Simulation summary

Compound; Space group; System; Method; Calculated band gap [eV]; observed
Hf2Zr2CN2; P2, No. 3; 2 + 2 superlattice; LAK; 0.00; -
Mo4Rh2CoNi; P21/m; 2 + 2 superlattice; r²SCAN; 0.00; -
LuCuSi; P63/mmc; -; SOGGA; 0.00; -
Ir2Co3Ni3; Pmm2, No. 25; 1 + 1 superlattice; TM; 0.00; -
Ag4SiGeS2Te4; Cm, No. 8; 1 + 1 superlattice; evGW@r2SCAN; 1.04; -
Na2SrS2; P-3m1, No. 164; -; HSE; 3.96; -
LiLa2AuO2Te2; P-4m2; -; WC; 1.29; -
RbHSO3; P-1, No. 2; -; TASK; 6.36; -
A15 V3Al; -; -; r²SCAN; 0.00; band gap 0 eV (A15, a metal, no gap)
Sc2NiPd; P4/mmm; 3 + 3 superlattice; GGA-PBEsol; 0.00; -
TiGeO4; I4_1/amd, No. 141; -; GGA-PBEsol; 2.79; -
ReB; I41/amd; -; r²SCAN; 0.00; -
KRbInCuCl6; F-43m; 1 + 1 superlattice; GGA-PBEsol; 0.00; -
AgCO3; R-3c; -; MS-B86bl; 0.00; -
NiO2; -; isolated sheet, two layers, turned 180°, O over Ni; LDA (VWN); 1.07; -
Ti6SnGeN2; Amm2, No. 38; 1 + 1 superlattice; r2SCAN+SOC; 0.00; -
MgPtAl; P6_3/mmc, No. 194; -; HSE12; 0.00; -
Ti3Sb; Cmcm, No. 63; -; AM05; 0.00; Ti3Sb (phase not stated): band gap 0 eV (a metal, no gap)
MgAlB4; P6/mmm, No. 191; 1 + 1 superlattice; r²SCAN; 0.00; MgAlB4 (phase not stated): band gap 0 eV (a metal, no gap)
SrIrO3; Cmcm, No. 63; -; HSEsol; 0.00; SrIrO3 (Pnma): band gap 0 eV (a metal, no gap)
Zn2GaMg; C2/m; -; r2SCAN+D4; 0.00; -
FeN2; Pnnm, No. 58; -; WC; 0.00; -
NiHgGa; P42/mmc; -; WC; 0.00; -
Pd4Ag2AlGa; Pmmm; 1 + 1 superlattice; HSE; 0.00; -